Calculated properties

PBEsol gives Sc2InAl2N5 (space group R-3m) (-1.2% biaxial strain in the (0001) plane) (remark: without LO-TO splitting) a top zone-centre optical mode of 725 cm-1.

PBEsol gives 15R-zinc(II) sulfide (under uniaxial strain of +3.6% in the [11-20] direction, other dimensions fixed) (remark: without LO-TO splitting) a top zone-centre optical mode of 326 cm-1. As measured, unstrained ZnS (F-43m) has a highest zone-centre phonon of 277 cm⁻¹ (Raman scattering at room temperature).